compound; symmetry; system; functional; remark; result; measured
HfWO5; Pm; -3% biaxial strain in the (100) plane; DFT-PBEsol; -; "lattice constant a 3.926 Å; lattice constant b 3.681 Å; lattice constant c 6.361 Å; density 8.053 g/cm³; mean distance to the nearest neighbour 1.878 Å; shortest distance from W to its first shell of neighbours 1.790 Å"; -
CsCl-type LiAu; Pm-3m; -; DFT (LDA); -; volume 13.6 Å³ per atom; -
Sr2Hf2O5Te; I422; at 6 GPa; DFT-PBEsol; doubtful: the result may have an error that comes from the set-up or the analysis; electron effective mass 0.69 electron masses; -
Sn3Se5S; -; sheet, +2% biaxial strain in its plane; r2SCAN+rVV10; doubtful; electron affinity 5.28 eV; -
Zr4HfSe10; Immm; -; r2SCAN+D3(BJ); -; density of states within about 0.4 eV of the Fermi level 0.474 states/eV per atom; -
MnFe3B4; Pm; -; DFT-PBEsol; -; formation energy -0.46 eV per atom; -
Bi2Te3; R-3m; +0.8% biaxial strain in the (0001) plane; PET-OMAD-S+D3(BJ) (machine-learned potential); -; "energy relative to the unstrained cell 0.494 meV/atom; mean in-plane stress, positive in tension 0.289 GPa"; -
LiC; Immm; -; DFT-PBE; -; "lattice constant a 3.628 Å; lattice constant b 4.830 Å; lattice constant c 5.369 Å; density 1.338 g/cm³; mean distance to the nearest neighbour 1.727 Å; shortest distance from C to its first shell of neighbours 1.258 Å"; a = 3.652, b = 4.831, c = 5.434 Å (diffraction, on the paper's own axes), density 1.3 g/cm³ (orthorhombic)
Hg2SSe; P3m1; -; DFT (LDA); -; formation energy -0.24 eV per atom; -
WMoS4; -; two-dimensional structure, +2% biaxial strain in its plane; DFT-PBEsol; -; lowest optical phonon at the zone centre (negative if imaginary) 138.5 cm⁻¹; -
In2AgCuCl8; P-4; -; DFT-PBEsol; -; calculated band gap 1.26 eV; -
Nb2CO; P-6m2; -; DFT-PBEsol; -; density of states within about 0.2 eV of the Fermi level 0.128 states/eV per atom; -
Ba3Hf3Al2; P-4m2; at 6 GPa; DFT-PBE; -; calculated band gap 0.00 eV; -
rock-salt CaSe; Fm-3m; -; DFT-PBE; -; static dielectric constant 12.5; static permittivity 7.8
CaAu5; F-43m; -1% biaxial strain in the (111) plane; DFT-r2SCAN; -; density of states within about 0.2 eV of the Fermi level 0.302 states/eV per atom; -
HfMoN2; P-6m2; -; DFT-PBE; -; formation energy -0.91 eV per atom; -
ScGaAlN3; I4mm; -2% biaxial strain in the (001) plane; MS2; -; "hole mass (harmonic mean over directions) 0.343 m_e; energy relative to the unstrained cell 11.59 meV/atom; mean in-plane stress, positive in tension -9.374 GPa"; -
ScAlN2; Cm; on the lattice of InAlN2; DFT-PBEsol; without LO-TO splitting; highest zone-center phonon 647 cm⁻¹; -
AlB2N3; Cmc21; +3.6% shear strain between [010] and [001]; DFT-PBE; -; calculated band gap 4.11 eV; -
CaMn2SbBi; P3m1; +1.6% uniaxial strain along [11-20]; DFT-PBEsol; -; largest spin moment on one atom 3.802 μB; -
GeSiO4; I-4; -; DFT-PBE; -; formation energy -2.18 eV per atom; -
HfTi2MoSi8; Pm; -; DFT-r2SCAN; -; volume 14.6 Å³ per atom; -
GeAsSe; -; two-dimensional structure, +3% biaxial strain in its plane; HSE06+D3(BJ); -; calculated smallest direct gap 2.508 eV; -
CaZn2P2; P-3m1; +1.5% biaxial strain in the (11-20) plane, other dimensions held; HSE06@PBE; -; calculated smallest direct gap 1.829 eV; -